| formula | symmetry | system | theory | remark | result | experiment |
|---|---|---|---|---|---|---|
| La2TaNbO8 | P2 | - | HSE06@PBE | - | calculated width of the largest electronic gap close to EF 5.525 eV; calculated occupied-unoccupied gap 5.525 eV | - |
| ordered In0.75Ga0.25P | #215 | Zn replacing Ga, 1-in-4 replacement | r²SCAN | - | calculated width of the largest electronic gap close to EF 1.273 eV; calculated occupied-unoccupied gap 0.000 eV | In0.75Ga0.25P (P63mc): band gap = 1.6 eV (nanostructure, 10 K, photoluminescence assigned to band-to-band emission) |
| ordered In0.5Ga0.5Se0.5Te0.5 | #156 | neutral Se antisite on the Te site (next to 3 Ga), 32-site supercell | HSE | - | calculated width of the largest electronic gap close to EF 0.790 eV; calculated occupied-unoccupied gap 0.790 eV | - |
| tin(IV) oxide | #65 | neutral Sn vacancy defect (site 2 of 2), -2.4% biaxial strain in the (110) plane, 24-atom supercell | MS2 | doubtful | calculated width of the largest electronic gap close to EF 0.653 eV | undoped SnO2 (phase not stated): band gap = 3.5 eV (before swift heavy ion irradiation) |
| Cd3Mg2O6Zn | #8 | - | HSE | - | calculated width of the largest electronic gap close to EF 1.830 eV; calculated occupied-unoccupied gap 1.830 eV | - |
| ordered ScIn0.5Al0.5O3 | #146 | neutral Sc vacancy defect (site 1 of 2), 40-site supercell | DFT-LDA | - | calculated width of the largest electronic gap close to EF 3.296 eV; calculated occupied-unoccupied gap 0.024 eV | - |
| Na4SiO4 | P-1 | - | PBE+D3(BJ) | - | calculated width of the largest electronic gap close to EF 3.354 eV; calculated occupied-unoccupied gap 3.354 eV | - |
| ordered Hf0.25Zr0.25Ti0.5O2 | #6 | neutral interstitial H atom, 24-site supercell | GGA-PBE | - | calculated width of the largest electronic gap close to EF 2.944 eV; calculated occupied-unoccupied gap 0.000 eV | - |